DFT results

| compound | symmetry | case | method | average volume per atom [Å³/atom] | measured |
|---|---|---|---|---|---|
| Mg3NiO4 | Pm-3m, no. 221 | - | rigid-ion Morse (force field) | 9.4 | - |
| Ca3STe2 | I4/mmm | - | PBEsol+D3(BJ) | 27.1 | - |
| Al3BaMg | I-4m2, no. 119 | +1% [100] uniaxial strain | optB88-vdW | 25.7 | - |
| L10 CoPt | P4/mmm | - | PBEsol | 12.9 | volume = 13.34 Å³/atom (diffraction) |